Calculated properties

When Ni2Cu3Al (Pm) (-2.4% biaxial strain in the (001) plane) is calculated with EAM (force field), the mean atomic volume is 11.8 Å³ per atom.

We ran r2SCAN on cubic Al2Y (Fd-3m) (at 1 GPa) and found that its mean atomic volume is 19.9 Å³ per atom.

When tetragonal Au (I4/mmm) is calculated with EAM (force field), the mean atomic volume is 16.9 Å³ per atom. Measurements on Au (Fm-3m) find a volume of 16.96 Å³/atom (diffraction).

When WC-type NbN is calculated with PBE, the mean atomic volume is 11.0 Å³ per atom. As measured, NbN (P-6m2) has a volume of 10.44 Å³/atom (diffraction).